Computed values

Within r²SCAN and r²SCAN+rVV10, triclinic C10H8ClCuN2S (#2) is found to have an optical permittivity ε_opt of 3.73, an ionic permittivity of 0.76, a refractive index of 1.93, a Δn of 0.281, a reflectance R (hν < Eg) of 0.101 and an electronic polarizability of 28.3 Å³ per formula unit. Measurements on Cs2Mo3O9(TeO3) (P63) find a size of the birefringence of 0.184 (for light of 546.1 nm). Within HSE06, Cs2Mo3O9(TeO3) (P63) is found to have an optical permittivity ε_opt of 3.89, a refractive index of 1.97, a Δn of 0.110, a reflectance R (hν < Eg) of 0.107 and an electronic polarizability of 34.4 Å³ per formula unit. Within r²SCAN and HSE06, monoclinic Ba2NdRuO6 (#12) is found to have an optical permittivity ε_opt of 5.04, an ionic permittivity of 22.4, a refractive index of 2.24, a Δn of 0.011, a reflectance R (hν < Eg) of 0.147 and an electronic polarizability of 21.1 Å³ per formula unit. orthorhombic Ba2OI2 (#72) was studied in r²SCAN and r²SCAN+rVV10, where its optical permittivity ε_opt equals 3.72, its ionic permittivity equals 5.08, its refractive index equals 1.93, its Δn equals 0.026, its reflectance R (hν < Eg) equals 0.101 and its electronic polarizability equals 20.1 Å³ per formula unit. Within r²SCAN, tetragonal Sr3Ga2O6 (#139) is found to have an optical permittivity ε_opt of 3.80, an ionic permittivity of 11.5, a refractive index of 1.95, a Δn of 0.079, a reflectance R (hν < Eg) of 0.103 and an electronic polarizability of 17.2 Å³ per formula unit. Within r²SCAN+U and HSE06, trigonal K3V3O8 (#164) is found to have an optical permittivity ε_opt of 3.58, an ionic permittivity of 7.18, a refractive index of 1.89, a Δn of 0.075, a reflectance R (hν < Eg) of 0.095 and an electronic polarizability of 22.4 Å³ per formula unit. Within r²SCAN and HSE06, cubic palladium difluoride (#205) is found to have an optical permittivity ε_opt of 3.54, an ionic permittivity of 2.87, a refractive index of 1.88, a Δn of 0.000, a reflectance R (hν < Eg) of 0.093 and an electronic polarizability of 4.14 Å³ per formula unit. rhombohedral Ca4MnF10 (#166) was studied in r²SCAN+U and HSE06, where its optical permittivity ε_opt equals 2.18, its ionic permittivity equals 6.52, its refractive index equals 1.47, its Δn equals 0.002, its reflectance R (hν < Eg) equals 0.037 and its electronic polarizability equals 13.1 Å³ per formula unit.